DFT results

CaNbO3 (space group R-3c, rhombohedral) by PBEsol => density of states within about 0.4 eV of the Fermi level 0.327 states/eV per atom, highest zone-centre vibration of the computed cell 726.0 cm⁻¹
LuBrI2 (space group P2_1/m, monoclinic), -0.75% (010) biaxial strain by HSE06+D3(BJ) => computed smallest direct gap 3.326 eV, energy relative to the unstrained cell 0.348 meV/atom, mean in-plane stress, positive in tension -0.221 GPa
TiVSn2O8 (space group Immm, orthorhombic) by mBEEF => largest spin moment on one atom 1.072 μB
Mn3WB8 (space group Fmmm, orthorhombic) by PBEsol => energy of formation -0.26 eV/atom
CaHgO2 (space group R-3m, rhombohedral), uniaxial [11-20] strain of +1.5% by PET-OMAD-S (machine-learned potential) => energy relative to the unstrained cell 0.906 meV/atom, uniaxial stress, positive in tension 1.140 GPa
Sn3SSe5 (space group R3) by rVV10 => lowest optical phonon at the zone centre (negative if imaginary) 54.85 cm⁻¹
CaCuAl6 (space group P4/mmm, tetragonal) by HSE06 => lowest optical phonon at the zone centre (negative if imaginary) 98.72 cm⁻¹
InAl2N3 (space group Imm2, orthorhombic), +1% biaxial strain parallel to (010), zero out-of-plane strain by r²SCAN => energy relative to the unstrained cell 3.012 meV/atom, mean in-plane stress, positive in tension 4.277 GPa
Co2NiGe2 (space group R3m, rhombohedral) by PBEsol+DMFT => computed band gap 0.00 eV
SiS2 (space group Ibam), at 6 GPa by r2SCAN+D3(BJ) => lattice constant a 5.084 Å, lattice constant b 8.627 Å, lattice constant c 5.369 Å, density 2.601 g/cm³, mean distance to the nearest neighbour 2.109 Å, mean distance from the S site to its 2 nearest neighbours 2.109 Å; vs experiment: SiS2 (orthorhombic, Ibam) at ambient pressure: density = 2.02 g/cm³
Ti4Co7Ni (space group P2/m, monoclinic) by HSE06 => computed band gap 0.00 eV
W3Mo3Al2 (space group P-4m2) by EAM (force field) (remark: doubtful: it relaxed to a cell whose proportions differ from the given one's by over 8%; without LO-TO splitting) => top optical phonon 309 cm-1
TlCu2InCl6 (space group R-3, rhombohedral), 2 GPa by vdW-DF-cx (remark: doubtful: it relaxed to a cell whose proportions differ from the given one's by over 8%; without LO-TO splitting) => top optical phonon 288 cm-1
CsKAuP (space group P2_1/m, monoclinic) by r²SCAN => lattice constant a 6.232 Å, lattice constant b 6.409 Å, lattice constant c 6.737 Å, density 5.226 g/cm³, mean distance to the nearest neighbour 2.941 Å, β of the conventional cell 109.2 °
GaBAs2 (space group P3m1), -1.2% biaxial strain in the (0001) plane by r²SCAN => strain normal to the (0001) plane 0.300 %
hexagonal FeGe (space group P6/mmm) by r2SCAN+rVV10 => net moment 1.12 μB/atom; vs experiment: FeGe (B20, P213): saturation moment per atom = 0.5 μB (bulk, field-saturated helimagnet)
ZrTi2Al2 (space group P4/mbm, tetragonal) by MACE-MPA-0 (machine-learned potential) => shear modulus (Hill average) 72.77 GPa, Young's modulus (Hill average) 183.2 GPa, elastic constant C11 230.8 GPa, elastic constant C12 94.21 GPa, elastic constant C13 86.24 GPa, elastic constant C33 162.7 GPa
VRu3 (space group Pm-3m, cubic) by PBEsol => volume 13.3 Å³/atom
ordered Sc0.25In0.5Al0.25N (space group R-3m, rhombohedral) by PBEsol => volume 11.2 Å³/atom
LaAlGe (space group P-6m2, hexagonal) by MS1 => volume 23.2 Å³/atom; vs experiment: LaAlGe (I41md): volume = 23.23 Å³/atom (diffraction)
Ge2SnTe3S (space group Cm) by PBEsol => longitudinal speed of sound in a polycrystal 3.010 km/s, transverse speed of sound in a polycrystal 1.516 km/s, elastic Debye temperature 167.5 K
ordered BiSI0.25Cl0.75 (space group P3m1, trigonal) by PET-OMat-S+D3(BJ) (machine-learned potential) => volume 29.3 Å³/atom
Mg5PdAl (space group P4/mmm, tetragonal) by PBEsol+SOC => volume 20.2 Å³/atom
TiAs2O6F2 (space group P-3m1, trigonal) by HSE06+BSE => binding energy of the lowest direct exciton 1.226 eV, energy of the lowest bright exciton 3.688 eV, refractive index at 589 nm with excitons 1.894